According to HSE06, Ruddlesden–Popper Li2SrNb2O7 (space group No. 139) has a calculated minimum direct band gap of 3.47 eV.
At the r²SCAN+rVV10 level, TlCu(SO4)(OH) (space group No. 11) shows a calculated minimum direct band gap of 1.62 eV.
At the PBE level, BiTeCl (bismuth tellurochloride) (space group No. 186) shows a calculated minimum direct band gap of 1.62 eV. Measurements on it find a band gap of 0.7 eV (polar hexagonal layered, optical spectroscopy).
According to HSE06+D3, Mg3BiSb (magnesium bismuth antimonide) (space group No. 156) has a calculated minimum direct band gap of 1.26 eV, a D_calc of 5.31 g cm⁻³ and a decomposition energy ΔE_d (compound minus competing phases) of 2 meV atom⁻¹.
According to HSE06, NaCu3S2 (sodium copper sulfide) (space group No. 12) has a calculated minimum direct band gap of 1.53 eV.
At the HSE06 level, CsVCl6 (space group F-43m) shows a calculated minimum direct band gap of 2.05 eV.
At the PBE level, Cs2KCrF6 (space group Fm-3m) shows a calculated minimum direct band gap of 2.42 eV.
At the HSE06 level, K2Pt3Se4 (potassium platinum selenide) (space group No. 69) shows a calculated minimum direct band gap of 1.95 eV.
At the HSE06 level, NaB2CN (space group No. 59) shows a calculated minimum direct band gap of 2.05 eV.
At the HSEsol level, Ba2AgIO6 (space group No. 148) shows a calculated minimum direct band gap of 2.29 eV and a D_calc of 6.81 g cm⁻³.
At the HSE06 level, KAg3O2 (potassium silver oxide) (space group No. 72) shows a calculated minimum direct band gap of 1.75 eV.
At the HSEsol level, InAlS3 (indium aluminum sulfide) (space group No. 169) shows a calculated minimum direct band gap of 3.57 eV, a D_calc of 3.42 g cm⁻³ and a decomposition energy ΔE_d (compound minus competing phases) of 10 meV atom⁻¹.